Benchmark for C3H6Cl9N7OP6 (P-1)

Volume: measured: 16.89 Å³/atom (120 K, diffraction) | calculated: r2SCAN+rVV10 16.42 Å³/atom